{"formula": "intermetallic MgLa3Ru", "sg": "Pm-3m, no. 221", "case": "-0.5% biaxial strain parallel to (001)", "xc": "MS1", "volume [Å3/atom]": 33.3}
{"formula": "intermetallic Cr4Sn", "sg": "I4/m, no. 87", "xc": "PBEsol", "remark": "without LO-TO splitting", "highest phonon wavenumber at q = 0 (without LO–TO splitting) [1/cm]": 334}
{"formula": "C10H8", "sg": "P21/c, no. 14", "xc": "DSH", "theoretical E_gap [eV]": 5.17, "expt.": "optical gap 3.9 eV (lowest singlet exciton)"}
{"formula": "intermetallic Pd2AgCu2In", "sg": "P-6m2, no. 187", "case": "lattice fixed to that of Ni2AgCu2In", "xc": "PBEsol", "DOS near EF (about ±0.2 eV) [states/eV per atom]": 0.335}
{"formula": "Sr3CoBi2O9 (strontium cobalt bismuth oxide)", "sg": "P-3m1, no. 164", "xc": "SevenNet-0 (machine-learned potential)", "remark": "without LO-TO splitting", "highest phonon wavenumber at q = 0 (without LO–TO splitting) [1/cm]": 546}
{"formula": "intermetallic CrRu2", "sg": "C2/m, no. 12", "case": "+1.2% biaxial strain parallel to (001)", "xc": "rev-vdW-DF2", "theoretical E_gap [eV]": 0.00}
{"formula": "L12 ZrPt3", "sg": "Pm-3m, no. 221", "xc": "rSCAN", "DOS near EF (about ±0.2 eV) [states/eV per atom]": 0.166}
{"formula": "MoTi3S6Se2", "sg": "C2/m, no. 12", "case": "lattice fixed to that of MoSn3S6Se2", "xc": "r2SCAN", "⟨dNN⟩ [Å]": 2.498, "average of the 6 shortest interatomic distances from the Ti site [Å]": 2.524}
{"formula": "ordered Ga0.5Al0.5Bi", "sg": "Pmm2, no. 25", "xc": "r2SCAN", "ΔHf [eV per atom]": -0.01}
{"formula": "wurtzite InSb", "sg": "P63mc, no. 186", "case": "-1.2% [0001] uniaxial strain", "xc": "MS-PBEl", "volume [Å3/atom]": 35.3, "expt.": "unstrained InSb (F-43m): volume 33.98 Å³/atom (diffraction)"}
{"formula": "SnZrSe2Te2", "sg": "Cm, no. 8", "case": "-1.2% biaxial strain parallel to (100)", "xc": "r²SCAN+D3(BJ)", "DOS near EF (about ±0.2 eV) [states/eV per atom]": 0.237, "E_strain [meV/atom]": 2.727, "average of the two in-plane principal stresses (tension taken as positive) [GPa]": -1.250}
{"formula": "Fe5Ge (iron germanide)", "sg": "P-3m1, no. 164", "case": "+1% biaxial strain parallel to (11-20)", "xc": "mBEEF", "DOS near EF (about ±0.2 eV) [states/eV per atom]": 0.687, "spin polarization near EF [%]": -40.04, "largest atomic spin magnetic moment [Bohr magnetons]": 2.563}
{"formula": "wurtzite-derived BeSiN2", "case": "-0.5% biaxial strain parallel to (010)", "xc": "r2SCAN", "effective mass of electrons [mₑ]": 0.47}
{"formula": "2H-NbS2", "xc": "RPA@r²SCAN", "ΔHf [eV per atom]": -1.23, "expt.": "NbS2 (phase not stated): formation enthalpy -356 kJ/mol (298.15 K)"}
{"formula": "Cd7In3O2 (cadmium indium oxide)", "sg": "Cmmm, no. 65", "xc": "PBEsol", "DOS near EF (about ±0.4 eV) [states/eV per atom]": 0.294}
{"formula": "C9H6FeO8", "sg": "P-1, no. 2", "xc": "rVV10", "remark": "without LO-TO splitting", "highest phonon wavenumber at q = 0 (without LO–TO splitting) [1/cm]": 3106}
{"formula": "Ba3FeNb2O9 (barium iron niobium oxide)", "sg": "P-3m1, no. 164", "xc": "r²SCAN+rVV10", "DOS near EF (about ±0.4 eV) [states/eV per atom]": 0.126, "spin polarization near EF [%]": -97.91, "largest atomic spin magnetic moment [Bohr magnetons]": 3.701}
{"formula": "LaIr2Ga2", "sg": "P4/nmm", "xc": "r2SCAN", "bulk modulus K [GPa]": 145}
{"formula": "CeAu6Si2 (cerium gold silicide)", "sg": "P4/mmm, no. 123", "xc": "HSE06", "theoretical E_gap [eV]": 0.00}
{"formula": "MgAg2F8 (magnesium silver fluoride)", "sg": "I422, no. 97", "case": "lattice fixed to that of MgCu2F8", "xc": "HSE06", "strong-absorption edge at α = 10 × 10⁴ cm⁻¹ [eV]": 3.813, "power reflection coefficient at 589 nm [%]": 8.139, "optical constant n at 589 nm": 1.798, "589 nm extinction coefficient": 0.000, "optical constant n at 193 nm": 1.345, "193 nm extinction coefficient": 1.251}
{"formula": "BiNiO3", "sg": "R3c", "xc": "r2SCAN", "ΔHf [eV per atom]": -1.13}
{"formula": "ε-Bi2O3", "sg": "Pccn", "case": "-3.6% biaxial strain in the (001) plane, other dimensions held", "xc": "r2SCAN", "⟨dNN⟩ [Å]": 2.119, "shortest O–X distance (X in the first shell) [Å]": 2.104, "distance from oxygen to the furthest atom in its first coordination sphere [Å]": 2.659}
{"formula": "BaMn2Ge2 (barium manganese germanide)", "sg": "I4/mmm, no. 139", "case": "ferromagnetic", "xc": "rVV10", "DOS near EF (about ±0.4 eV) [states/eV per atom]": 0.644, "spin polarization near EF [%]": -40.37, "largest atomic spin magnetic moment [Bohr magnetons]": 2.224, "expt.": "BaMn2Ge2 (I4/mmm): ordered moment 3.6 μB (for Mn, roughly, at 2 K, by neutron diffraction)"}
{"formula": "Ag6AsPS6", "sg": "R3, no. 146", "xc": "rSCAN", "directionally averaged hole effective mass (harmonic mean) [mₑ]": 0.567}
{"formula": "C12H8AgN5O3", "sg": "C2, no. 5", "case": "under 1.5 GPa pressure", "xc": "LDA", "effective mass of electrons [mₑ]": 2.09}
{"formula": "CdTeO4", "sg": "Pmn21, no. 31", "xc": "PBEsol", "remark": "doubtful", "directionally averaged hole effective mass (harmonic mean) [mₑ]": 2.119}
{"formula": "In5AlSb3As3", "sg": "P3m1, no. 156", "xc": "PBEsol", "⟨dNN⟩ [Å]": 2.670, "a-axis length [Å]": 4.418, "lattice parameter c [Å]": 21.66, "average of the 4 shortest interatomic distances from the In site [Å]": 2.713}
{"formula": "Ca2LaNaSe4 (calcium lanthanum sodium selenide)", "sg": "Cmmm, no. 65", "xc": "PBEsol+D3", "remark": "doubtful: it includes the strain energy of another functional's geometry", "ΔHf [eV per atom]": -1.99}
{"formula": "cubic Laves phase ZrFe2", "case": "-1.5% biaxial strain in (001), no Poisson relaxation", "xc": "SevenNet-0 (machine-learned potential)", "E_strain [meV/atom]": 6.910, "average of the two in-plane principal stresses (tension taken as positive) [GPa]": -5.260}
{"formula": "ordered Mg0.25Zn0.75Co", "sg": "P4/mmm, no. 123", "xc": "HSE06", "theoretical E_gap [eV]": 0.00}
{"formula": "C17H22O5S", "sg": "P1, no. 1", "case": "under 3 GPa pressure", "xc": "r²SCAN+D3(BJ)", "remark": "doubtful", "directionally averaged hole effective mass (harmonic mean) [mₑ]": 3.522}
{"formula": "CuAu-ordered CuInS2", "sg": "P-4m2", "xc": "PET-OMat-S (machine-learned potential)", "volume [Å3/atom]": 21.7, "expt.": "CuInS2 (I-42d): volume 21.20 Å³/atom (diffraction)"}